When ordered MgS0.25Se0.75 (Amm2, #38) is calculated with HSE06, the volume is 25.3 Å3/atom.
We ran PBEsol on Pb7SSe4Te2 (R-3m) (-0.8% uniaxial strain along [11-20]) and found that its volume is 29.3 Å3/atom.
When SbGa3N2As2 (Cm, #8) (under an applied pressure of 3 GPa) is calculated with PBEsol, the volume is 17.5 Å3/atom.
When Pb2ZnRh4Fe (P4/mmm, #123) is calculated with MACE-MPA-0 (machine-learned potential), the volume is 16.2 Å3/atom.
When Cd2PbS3 (P3m1, #156) is calculated with HSE06, the volume is 28.5 Å3/atom.
When AlNaSiO4 (I-4, #82) is calculated with PBEsol, the volume is 13.5 Å3/atom. Experimentally, AlNaSiO4 (P32) has a volume of 13.44 Å³/atom (300 K, diffraction).
When Cu4Sc3 (I4/mmm, #139) is calculated with HSE03, the volume is 16.7 Å3/atom.
When MoO3 (P6/mmm, #191) is calculated with MACE-MPA-0 (machine-learned potential), the volume is 11.0 Å3/atom. Experiment gives MoO3 (Pnma) a volume of 12.68 Å³/atom (diffraction).
We ran PBEsol on VAg3F7 (Cm, #8) and found that its volume is 14.1 Å3/atom.
When AgMo4GeC2 (P-6m2, #187) is calculated with HSE12s, the volume is 13.4 Å3/atom.
We ran LDA on MnLiTl2H6 (P-3m1, #164) and found that its volume is 10.8 Å3/atom.
We ran PBEsol on GaSc3O (Pm-3m, #221) and found that its volume is 15.9 Å3/atom.
When Sn2Pd5Ag5 (Pmmm, #47) (Pmmm configuration, 67% heteroatomic pairs) is calculated with MACE-MPA-0 (machine-learned potential), the volume is 17.3 Å3/atom.
We ran PBEsol on Sr2TeSeV4O16 (C2/m, #12) (+1.5% strain applied along the [100] axis) and found that its volume is 15.3 Å3/atom.
When Bi5InBa2 (I4mm, #107) (-2.4% strain applied along the [110] axis) is calculated with PBEsol, the volume is 32.2 Å3/atom.
We ran r²SCAN+D3(BJ) on C2ZnN2Te2 (C2/m, #12) (under an applied pressure of 0.5 GPa) and found that its volume is 21.9 Å3/atom.
We ran PET-OMat-S (machine-learned potential) on Al4CO4 (Cmc21, #36) (biaxially strained by +2% in the (001) plane) and found that its volume is 13.0 Å3/atom. As measured, unstrained Al4CO4 (Cmc21) has a volume of 12.46 Å³/atom (diffraction).
When Ga2InScSe6 (Imm2, #44) is calculated with r²SCAN, the volume is 25.2 Å3/atom.
We ran HSE12s on Ir6AgPt (P4/mmm, #123) and found that its volume is 14.4 Å3/atom.
When ordered Sn0.5Si0.5C (R3m, #160) is calculated with rev-vdW-DF2, the volume is 13.6 Å3/atom.
We ran PET-OMat-S (machine-learned potential) on Al4Ta3 (Immm, #71) and found that its volume is 16.6 Å3/atom.
When TlNbHf2 (Cmcm, #63) is calculated with PET-OMat-S (machine-learned potential), the volume is 21.1 Å3/atom.
We ran r²SCAN on Y2Cu2S5 (P42/m) and found that its volume is 20.1 Å3/atom.
We ran LDA on TiCdO3 (Pna21, #33) and found that its volume is 10.7 Å3/atom. As measured, it has a volume of 11.03 Å³/atom (diffraction).